Calculated properties

compound & symmetry & case & theory & remark & result & lab value \\
\hline
monoclinic GaN$_4$ScY$_2$ & Cm & - & r2SCAN meta-GGA & - & density 5.647 g/cm3; mean nearest-neighbor separation 2.175 Å; unit-cell parameter a 10.84 Å; cell length b 3.265 Å; c lattice constant 5.835 Å; β (conventional cell) 97.03 degrees & - \\
hexagonal CrSi$_2$ (chromium disilicide) & P6$_4$22 & uniaxial [0001] strain of +1.2% & HSE06 hybrid DFT & - & calculated band gap E$_g$ 1.43 eV & unstrained CrSi2 (P6222): band gap = 0.3 eV (approximate) \\
rhombohedral Na$_2$Nb$_2$O$_3$Se$_3$ & R3 & - & DFT (PBE) & - & formation energy -1.42 eV atom⁻¹ & - \\
tetragonal O$_4$TaV & P$\bar{4}$2$_1$m & spin-polarized, FM & r2SCAN+rVV10 & doubtful: the gap is so narrow that the bands may be crossed or inverted & calculated band gap E$_g$ 0.14 eV & - \\
Ba3SrCo4O12 & Pm & no spin & DFT (PBEsol) & - & mean atomic volume 12.5 Å^3/atom & - \\
cubic AgCs$_2$F$_6$Y & Fm$\bar{3}$m & - & DFT (PBEsol) & doubtful & direction-averaged hole mass m$_h$ (harmonic mean) 2.168 m_e & - \\
LiNbO3-type ZnSnO3 & R3c & - & DFT (PBEsol) & - & density 6.828 g/cm3; mean nearest-neighbor separation 2.006 Å; unit-cell parameter a 5.283 Å; c lattice constant 14.01 Å; minimum Sn–neighbor distance d$_{min}$ 2.050 Å & a = 5.262, c = 14.003 Å (powder) \\
tetragonal Ba$_2$O$_6$SnZr & P4/mmm & P4/mmm atomic arrangement with 67% mixed pairs & rigid-ion Morse (force field) & - & mean atomic volume 14.4 Å^3/atom & - \\
TiTaO4 & Cmmm & -1% uniaxial strain along [010] & DFT (PBE) & - & unit-cell parameter a 6.675 Å; cell length b 6.745 Å; c lattice constant 3.035 Å; density 7.116 g/cm3; mean nearest-neighbor separation 2.016 Å; d$_{min}$(Ti–first shell) 2.017 Å & - \\
tetragonal Li$_2$PPbSb & P4mm & - & PET-MAD-S 1.6 (machine-learned potential) & - & G$_H$ 7.69 GPa; E$_{Hill}$ 21.59 GPa; C11 62.19 GPa; C12 28.66 GPa; C13 26.89 GPa; C33 49.77 GPa & - \\
VSSe & P63mc & on the lattice of MoSSe & DFT (PBEsol) & - & average DOS within approximately ±0.2 eV of the Fermi level 0.439 states/eV per atom; spin polarization ratio near the Fermi energy -25.88 %; maximum spin magnetic moment on a single atom 0.928 μ_B & - \\
monoclinic Al$_3$N$_4$Sc & Cm & ε$_{biax}$ = +2% in the (100) plane, all other strains zero & GLLB-SC & - & electron effective mass 0.32 m_e & - \\